Calculated properties

formula	space group	case	functional	remark	highest zone-center phonon [cm-1]	observed
trigonal Ta2WCN2	#156	-	PET-MAD-S 1.6 (machine-learned potential)	without LO-TO splitting	730	-
cubic Ti3NbN4 (titanium niobium nitride)	#221	-	GFN1-xTB (tight binding)	without LO-TO splitting	496	-
tetragonal LaCo2B2 (lanthanum cobalt boride)	#139	+3% uniaxial strain along [001]	CHGNet 0.3.0 (machine-learned potential)	without LO-TO splitting	545	-
cubic intermetallic Li2AgIn	#216	-	DFT-PBEsol	without LO-TO splitting	359	-
cubic perovskite CsHgF3	#221	at 2.5 GPa	DFT-PBEsol	without LO-TO splitting	393	-
tetragonal intermetallic Ir2RhPt	#139	-	DFT (r2SCAN)	without LO-TO splitting	203	-
D022 TiAl3	I4/mmm	+1.6% uniaxial strain along [001], other dimensions held	DFT-PBEsol	without LO-TO splitting	349	-
hexagonal Os (osmium)	#194	-	DFT-PBEsol	without LO-TO splitting	222	-
B1 cesium fluoride	-	-	DFT-PBEsol	without LO-TO splitting	119	CsF (Fm-3m): highest zone-centre phonon 127 cm⁻¹ (film, far-infrared transmission)
tetragonal WNbSi4 (tungsten niobium silicide)	#123	-	PET-OMAD-S (machine-learned potential)	without LO-TO splitting	396	-
beta1-NiZn	-	-	PET-OMat-S (machine-learned potential)	without LO-TO splitting	251	-
hexagonal ZrWGe2 (zirconium tungsten germanide)	#187	-	DFT-PBEsol	without LO-TO splitting	271	-
tetragonal YScGa2N4 (yttrium scandium gallium nitride)	#99	-	PET-OMat-S+D3(BJ) (machine-learned potential)	without LO-TO splitting	745	-
rock-salt cesium iodide	-	-	DFT-PBEsol	without LO-TO splitting	62	CsI (Pm-3m): highest zone-centre phonon 63.71 cm⁻¹ (measured phonon dispersion)
tetragonal ordered RuGe0.5Si0.5	#123	-	DFT (r2SCAN)	without LO-TO splitting	406	-
IrCuAl2	P4/mmm	-	DFT-PBEsol	without LO-TO splitting	397	-
hexagonal NbTa2CN2	#187	-	DFT-PBEsol	without LO-TO splitting	691	-
tetragonal BaZnSbF	#129	-	DFT-PBEsol	without LO-TO splitting	243	-
AlB2-type titanium diboride	#191	+2% biaxial strain in the (0001) plane	DFT-PBEsol	without LO-TO splitting	819	-
cubic K2SiF6	Fm-3m	at 12 GPa	DFT-PBEsol	without LO-TO splitting	762	K2SiF6 (Fm-3m) at ambient pressure: highest zone-centre phonon 740 cm⁻¹ (powder, infrared absorption in Nujol mull)
HfTiC	R3m	-	PET-MAD-S 1.6 (machine-learned potential)	without LO-TO splitting	570	-
hexagonal tungsten carbide	-	at 5 GPa	DFT-PBEsol	without LO-TO splitting	633	-
cubic ordered Zr0.25Hf0.75N	#221	-	DFT (r2SCAN)	without LO-TO splitting	521	-
rhombohedral intermetallic CuAl3	#166	-	PET-OMAD-S (machine-learned potential)	without LO-TO splitting	322	-